Sb<sub>2</sub>Te<sub>2</sub>O<sub>7</sub> (C2/m) | r2SCAN meta-GGA | cell volume per atom: 16.7 Å³ per atom
CrB-type tantalum monoboride | HSE03 | cell volume per atom: 11.2 Å³ per atom; vs experiment: volume = 11.21 Å³/atom (diffraction)
MnP-type NiSi (Pnma), +1% biaxial strain in the (100) plane | PET-OMAD-S (machine-learned potential) | cell volume per atom: 11.9 Å³ per atom; vs experiment: unstrained NiSi (Pnma): volume = 12.10 Å³/atom (diffraction)
NbNi5 (Cmmm) | HSE06 hybrid DFT | cell volume per atom: 11.5 Å³ per atom
LaLuZrGa<sub>2</sub> (I-4m2), 2 GPa | PET-OMat-S (machine-learned potential) | cell volume per atom: 24.2 Å³ per atom
CsRb5Au4I2 (C2) | HSE06 hybrid DFT | cell volume per atom: 48.9 Å³ per atom
Sn<sub>6</sub>SiO<sub>8</sub> (F-43m) | MACE-MPA-0 (machine-learned potential) | cell volume per atom: 19.0 Å³ per atom; vs experiment: Sn6SiO8 (P63mc): volume = 18.77 Å³/atom (diffraction)
Pt<sub>5</sub>InP (P4/mmm) | PET-OMat-S (machine-learned potential) | cell volume per atom: 16.1 Å³ per atom
Ga<sub>4</sub>CN<sub>2</sub>O (I-42m) | SOGGA | cell volume per atom: 11.7 Å³ per atom
MgCdGe2As4 (I-4) | SCAN | cell volume per atom: 24.8 Å³ per atom
Ruddlesden-Popper Sr<sub>3</sub>Fe<sub>2</sub>O<sub>6</sub> | DFT (PBEsol) (remark: not the ground state) | cell volume per atom: 13.2 Å³ per atom
4H-ZnS (P63mc), -0.5% uniaxial strain along [0001] | Stillinger-Weber (force field) | cell volume per atom: 19.7 Å³ per atom; vs experiment: unstrained ZnS (4-layer polytype, P63mc): volume = 19.81 Å³/atom (diffraction)
RbIn4I5 (I4/m), +1.5% biaxial strain in the (001) plane | DFT-LDA | cell volume per atom: 40.1 Å³ per atom
HfNb<sub>2</sub>N (P4/nmm) | r2SCAN+SOC | cell volume per atom: 15.1 Å³ per atom
HfTi<sub>2</sub>MoN<sub>4</sub> (P3m1) | mBEEF | cell volume per atom: 10.0 Å³ per atom
Mg<sub>3</sub>Ta<sub>2</sub>NbPt<sub>6</sub> (Cmmm) | DFT (PBEsol) | cell volume per atom: 15.7 Å³ per atom